Calculated properties

| compound | space group | functional | volume per atom [Å³ per atom] | experiment |
|---|---|---|---|---|
| Pr$_2$CoN$_3$ | Immm | r²SCAN+rVV10 | 14.2 | - |
| B2 ScPd | - | r²SCAN | 17.9 | volume = 17.69 Å³/atom (diffraction) |
| CuCo$_2$S$_4$ | Fd-3m | r²SCAN | 15.0 | volume = 15.14 Å³/atom (diffraction) |
| CaAsI | P2$_1$/m | r²SCAN | 30.5 | - |
| CuGa$_2$O$_4$ | I4$_1$/amd | r²SCAN+U | 10.2 | - |
| Sr4In2N | I41/amd | r²SCAN | 30.1 | - |
| Hf$_2$Se | P4/nmm | r²SCAN+rVV10 | 20.5 | - |
| BaSe$_2$S | P-42$_1$m | r²SCAN+rVV10 | 27.5 | - |
| HfTeSe4 | P2/m | HSE06+D3 | 25.0 | - |
| InVO$_4$-V | - | HSE | 10.9 | InVO4 (Cmcm): volume = 13.53 Å³/atom (diffraction) |
| BaYAgSe$_3$ | Cmcm | r²SCAN+rVV10 | 26.7 | volume = 26.36 Å³/atom (diffraction) |
| ZrPdSn | Pnma | r²SCAN | 19.8 | ZrPdSn (F-43m): volume = 21.05 Å³/atom (diffraction) |